DFT results

crystal  symmetry  system  theory  result  expt.
Si2CGe  I-42d  -2.25% biaxial strain in the (001) plane  DFT (r2SCAN)  strain normal to the (001) plane 1.665 %  -
Nb₂N₂SO  P1̄  -  DFT-LDA  calculated band gap 0.00 eV  -
BaSrSn  F4̄3m  -  hybrid DFT (HSE06)  formation energy -0.66 eV per atom  -
KMgP  P4/nmm  -  r2SCAN+rVV10  calculated band gap 2.32 eV  -
Ga₂Te₅  I4/m  under +2.4% shear between [001] and [110]  hybrid DFT (HSE06)  calculated smallest direct gap 1.701 eV  Ga2Te5 (I4/m): smallest direct gap 1.36 eV (film, optical absorption corrected for scattering)
CsKH₂I₄  I422  -  PET-MAD-S 1.6 (machine-learned potential)  elastic constant C44 4.26 GPa; Poisson's ratio (Hill average) 0.289; longitudinal speed of sound in a polycrystal 2.099 km/s; transverse speed of sound in a polycrystal 1.144 km/s; elastic Debye temperature 112.2 K  -
BaLa₂Se₃  P3̄m1  under +2.4% shear between [112̄0] and [0001]  PET-MAD-S 1.6 (machine-learned potential)  lowest optical phonon at the zone centre (negative if imaginary) 67.17 cm⁻¹  -
CoPtSi  F-43m  -  DFT (r2SCAN)  formation energy -0.51 eV per atom  -